Simulation summary

crystal	space group	case	method	remark	result	observed
ZnY₄Se₇	Cm, monoclinic	-	HSE	-	calculated E_gap 1.39 eV	-
LaCuAl₂Ga	I4mm, tetragonal	(001) in-plane biaxial strain of -1.5%	PBEsol+D3(BJ)	-	DOS near EF (about ±0.2 eV) 0.265 states/eV per atom; energy relative to the unstrained structure 3.536 meV/atom; average in-plane stress (tensile positive) -2.078 GPa	-
InAl₄PAs₄	Imm2, orthorhombic	-	HSE	-	a-axis length 4.044 Å; b-axis length 4.044 Å; c lattice constant 28.64 Å; crystal density 3.924 g/cc; average nearest-neighbor distance 2.459 Å	-
PdPtBr₆	R3̄, rhombohedral	-	SOGGA	-	G_VRH 11.79 GPa; VRH-averaged elastic modulus E 32.28 GPa; elastic stiffness constant C11 54.04 GPa; elastic stiffness constant C12 25.97 GPa; elastic stiffness constant C13 35.62 GPa; elastic stiffness constant C33 80.33 GPa	-
TiNbCN	R3̄m, rhombohedral	-	HSE	doubtful: it includes the strain energy of another functional's geometry	formation energy per atom -1.18 eV atom⁻¹	-
HfCuGe	P6₃mc, hexagonal	constrained to the HfCuSn lattice	r²SCAN	-	DOS near EF (about ±0.2 eV) 0.343 states/eV per atom	-
M-type LuTaO₄	-	-1% uniaxial strain parallel to [001]	r2SCAN+rVV10	-	energy relative to the unstrained structure 1.117 meV/atom; stress along the uniaxial loading direction (positive for tension) -3.042 GPa	-
ZrAl₂Si	Cmcm, orthorhombic	-	PET-MAD-S 1.6 (machine-learned potential)	without LO-TO splitting	ω_max(Γ) 376 cm^-1	-
CoGa	R3̄m, rhombohedral	-	DFT-LDA	-	DOS near EF (about ±0.4 eV) 0.627 states/eV per atom	-
PdCd	Pnma	-	DFT-LDA	-	formation energy per atom -0.44 eV atom⁻¹	-
BeZn₂CdS₄	P4̄2m, tetragonal	-	PET-OMAD-S+D3(BJ) (machine-learned potential)	-	volume 18.5 Å³/atom	-
RbCdClBr₂	P2₁/m, monoclinic	(001) in-plane biaxial strain of +1.5%, no out-of-plane cell relaxation	GGA-PBEsol	-	total (electronic + ionic) dielectric constant 9.1	-
NaSrSb	F4̄3m, cubic	-	DFT-LDA	-	volume 34.6 Å³/atom	-
IrPd₃In₄	P4/mmm, tetragonal	-	r2SCAN+SOC	-	volume 17.2 Å³/atom	-
Ba3La	P-6m2	-	r²SCAN	-	DOS near EF (about ±0.2 eV) 1.453 states/eV per atom; mean Fermi velocity ⟨vF⟩ 2.154 10⁵ m/s; orientationally averaged unscreened plasma frequency 2.454 eV; free-carrier plasma energy in the ab plane 2.506 eV; Drude plasma frequency for light polarized along c 2.347 eV; ρ0λ averaged over transport directions 26.94 10⁻¹⁶ Ω m²	-
CsAuPbTe₂	Cmme, orthorhombic	constrained to the CsAuCdTe₂ lattice	HSE	-	calculated E_gap 0.57 eV	-
AuZn	P-6m2	on the lattice of AuAl	r²SCAN	doubtful	mean Fermi velocity ⟨vF⟩ 10.06 10⁵ m/s	-
MgSc₃Pd₂	P4/mmm, tetragonal	-	WC	-	DOS near EF (about ±0.2 eV) 0.858 states/eV per atom	-
LaMn2Si2	I4/mmm	-	LAK	-	DOS near EF (about ±0.2 eV) 0.486 states/eV per atom; DOS spin polarization near EF -52.25 %; maximum atom-resolved spin moment 3.959 μ_B	ordered moment = 2.4 μB (for Mn, roughly, the total moment in a canted structure, at 2 K, by neutron diffraction)
MgCdZn2Te3S	Cm	-	DFT-LDA	-	formation energy per atom -0.58 eV atom⁻¹	-
ScAlNAs	R3m, rhombohedral	-	GGA-PBEsol	-	DOS near EF (about ±0.2 eV) 0.235 states/eV per atom	-
TaNbMo	I4/mmm, tetragonal	-	GGA-PBEsol	-	volume 16.7 Å³/atom	-
Na₂Mg₂AsSb	P4mm, tetragonal	-	r²SCAN	-	volume 25.1 Å³/atom	-
Mo2SnC	P-6m2	-	HSE	-	elastic Debye temperature θD 465.6 K	-